At the r2SCAN+rVV10 level, a 2D sheet of BiSb3Se4Te2 shows a computed smallest direct gap of 1.247 eV.

According to HSE06@PBE, AgGaMg2Se4 (space group Pmn21, No. 31) has a computed smallest direct gap of 2.508 eV.

At the GGA-PBEsol level, GeO4Si (space group C2, No. 5) (on the lattice of SnSiO4) shows a computed smallest direct gap of 4.078 eV.

According to PBE0, Hf3O8Zr (space group P-4m2, No. 115) (at 12 GPa) has a computed smallest direct gap of 6.845 eV.

According to GGA-PBE, a sheet of SnGeSe2 (remark: doubtful: the k-points may have missed a band edge, or a crossing of bands) has a computed smallest direct gap of 1.247 eV.

According to GGA-PBEsol, Al4GaP5 (space group R3m, No. 160) has a computed smallest direct gap of 2.096 eV.

At the GGA-PBEsol level, MgO2Zn (space group R3m, No. 160) (at 8 GPa) shows a computed smallest direct gap of 1.732 eV. Experimentally, MgO2Zn (alloy, P63mc) has a band gap of 4.5 eV (film).

At the HSE06@PBE level, O6SiSnZn2 (space group P21/c, No. 14) shows a computed smallest direct gap of 4.109 eV.

According to r²SCAN, Au2BiO4Sc (space group P-3m1, No. 164) has a computed smallest direct gap of 2.244 eV.

At the LDA level, HfSe4Sn (space group P-3m1, No. 164) shows a computed smallest direct gap of 0.825 eV.

At the GW (G0W0 from PBE) level, Al3N4Y (space group P3m1, No. 156) (on the lattice of InAl3N4) shows a computed smallest direct gap of 3.653 eV.

According to HSE06+D3(BJ), caesium lead iodide (CsPbI3) (space group Pm-3m, No. 221) (on the lattice of CsPbBr3) has a computed smallest direct gap of 1.217 eV.

According to r²SCAN, CdHgZn2S4 (space group P3m1) has a computed smallest direct gap of 1.078 eV.

At the GFN1-xTB (tight binding) level, C5Si4Sn (space group R3m, No. 160) (at 12 GPa) shows a computed smallest direct gap of 2.701 eV.

At the r²SCAN level, gallium(III) nitride (GaN) shows a computed smallest direct gap of 2.310 eV. Experiment gives it a band gap of 3.4 eV (bulk).

At the GGA-PBEsol level, Li2NbO6Ta (space group P4/m, No. 83) shows a computed smallest direct gap of 2.368 eV.

According to GGA-PBE, rutile hafnium dioxide has a computed smallest direct gap of 3.794 eV. Experiment gives HfO2 (monoclinic, P21/c) a smallest direct gap of 5.61 eV (powder, 300 K, diffuse reflectance).

At the LDA level, rubidium magnesium trifluoride (RbMgF3) (space group Pm-3m, No. 221) (on the lattice of KMgF3) shows a computed smallest direct gap of 8.035 eV.

According to GW (G0W0 from PBE), CsCl-type potassium bromide has a computed smallest direct gap of 6.815 eV. When KBr (Fm-3m) is measured, the band gap is 7.5 eV.

According to PBE0@PBE, willemite-II trisilicon tetranitride (space group I-43d, No. 220) has a computed smallest direct gap of 6.376 eV. Experiment gives Si3N4 (c (cubic), Fd-3m) a band gap of 4.8 eV.

At the GGA-PBEsol level, O8Si3Ti (space group R-3m, No. 166) (-2.25% biaxial strain in the (11-20) plane, other dimensions held) shows a computed smallest direct gap of 4.223 eV.

At the HSE06@PBE level, γ-tungstic oxide (+2% biaxial strain in the (001) plane) shows a computed smallest direct gap of 2.878 eV. When unstrained WO3 (P21/c) is measured, the smallest direct gap is 3.5 eV (direct optical gap, photoelectrochemical).

At the vdW-DF-C09 level, lead scandium tantalum oxide (Pb2ScTaO6) (space group P4/mmm, No. 123) shows a computed smallest direct gap of 2.026 eV.

At the PBE+D3(BJ) level, CdI2-type magnesium diiodide (space group P-3m1, No. 164) (-2% biaxial strain in the (0001) plane) shows a computed smallest direct gap of 3.847 eV.